First-principles data

When tetragonal SrAcGaO4 (I4mm, #107) is calculated with r2SCAN meta-GGA, the static relative permittivity is 22.1.
When rhombohedral InGaN2 (R3m, #160) is calculated with r2SCAN meta-GGA (remark: without LO-TO splitting), the maximum zone-center phonon frequency (no LO-TO splitting) is 701 cm-1.
We ran MS2 on hcp Al (P63/mmc) (-1.6% uniaxial strain along [0001]) and found that its D(E) averaged from about 0.2 eV below to about 0.2 eV above E_F is 0.406 states/eV per atom, its Fermi velocity averaged over the Fermi surface is 15.22 10⁵ m/s and its uniaxial stress (tension positive) is -1.958 GPa.
When tetragonal Ti3Pt4 (I4/mmm, #139) (+0.8% uniaxial strain along [100]) is calculated with DFT (PBEsol), the lowest optical-branch frequency at the BZ center (negative for an imaginary mode) is 64.44 cm-1.
When monoclinic TlHfS2Cl (P21/m, #11) is calculated with r2SCAN meta-GGA, the enthalpy of formation is -1.57 eV atom⁻¹.
When hexagonal FeNi5 (P-62m, #189) is calculated with DFT (PBEsol) (remark: without LO-TO splitting), the maximum zone-center phonon frequency (no LO-TO splitting) is 309 cm-1.
We ran BLYP+D3(BJ) on inverse perovskite potassium auride oxide and found that its atomic volume is 26.9 A^3/atom. Experiment gives it a volume of 28.78 Å³/atom (diffraction).
We ran r2SCAN+rVV10 on tetragonal TiNbN (P4/nmm, #129) and found that its enthalpy of formation is -1.30 eV atom⁻¹.
When tetragonal Zr6WPt (I4/mmm, #139) (-2.4% uniaxial strain along [110], other dimensions held) is calculated with PET-MAD-S 1.6 (machine-learned potential) (remark: without LO-TO splitting), the maximum zone-center phonon frequency (no LO-TO splitting) is 204 cm-1.
We ran r2SCAN meta-GGA on tetragonal BaHfN2 (I-42d, #122) (on the lattice of BaTiN2) and found that its computed energy gap is 2.64 eV. As measured, unstrained BaHfN2 (P4/nmm) has a band gap of 2.17 eV (polycrystal, optical absorption edge).
When cubic PtIn2 (Fm-3m, #225) (+2.4% biaxial strain in the (111) plane) is calculated with r2SCAN-L, the computed energy gap is 0.00 eV.
When anatase (titania) (+0.5% uniaxial strain along [110]) is calculated with r2SCAN meta-GGA, the atomic volume is 11.5 A^3/atom. Measurements on unstrained TiO2 (I41/amd) find a volume of 11.35 Å³/atom (298 K, diffraction).
We ran PBEsol+DMFT on LaTiNO2 (I212121) and found that its maximum long-time d-shell magnetic moment in the paramagnetic phase is 0.000 μ_B and its max. d-shell μ_inst is 1.262 μ_B.
When rhombohedral HgCd4SeTe4 (R3m, #160) (+1.5% biaxial strain in the (0001) plane) is calculated with HSE06 hybrid DFT, the computed energy gap is 0.78 eV.
When monoclinic RbCdIrBr4Cl2 (C2, #5) (+2.4% biaxial strain in the (100) plane) is calculated with optB88-vdW, the energy difference ΔE with respect to the unstrained lattice is 2.120 meV/atom and the average of the two in-plane principal stresses (tension taken as positive) is 0.424 GPa.
When monoclinic Sc2InGa2N5 (C2/m, #12) is calculated with r2SCAN meta-GGA (remark: doubtful), the harmonic mean of the directional hole effective masses is 0.536 m0.
When orthorhombic Mg2Cu3Zn3 (Amm2, #38) is calculated with vdW-DF2, the computed energy gap is 0.00 eV.
When orthorhombic V3Pd6Zn2Cd (Cmmm, #65) is calculated with r2SCAN meta-GGA, the D(E) averaged from about 0.4 eV below to about 0.4 eV above E_F is 0.669 states/eV per atom, the highest Gamma-point phonon wavenumber of the calculated cell is 271.9 cm-1 and the formation energy referenced to the P4/mmm phases of VPd2Zn and VPd2Cd is 14.82 meV/atom.
We ran MACE-MPA-0 (machine-learned potential) on rhombohedral Ta2Cr3Mn (R-3m, #166) (on the lattice of Ta2V3Mn) and found that its lowest optical-branch frequency at the BZ center (negative for an imaginary mode) is 96.15 cm-1.
We ran r2SCAN meta-GGA on orthorhombic CaMgC3 (Pmn21, #31) and found that its atomic volume is 14.6 A^3/atom.
We ran DFT (PBEsol) on hexagonal Lu2In (P63/mmc, #194) and found that its atomic volume is 25.2 A^3/atom.
When trigonal TiSn3S3Se5 (P3m1, #156) is calculated with HISS, the computed lowest direct bandgap is 1.498 eV.
When cubic ScNbCo4 (F-43m, #216) (+1% biaxial strain in the (110) plane) is calculated with rMS-RPBEl, the atomic volume is 12.8 A^3/atom.
We ran PET-OMat-S (machine-learned potential) on tetragonal Sc2TiPtN (P4/mmm, #123) (remark: without LO-TO splitting) and found that its maximum zone-center phonon frequency (no LO-TO splitting) is 575 cm-1.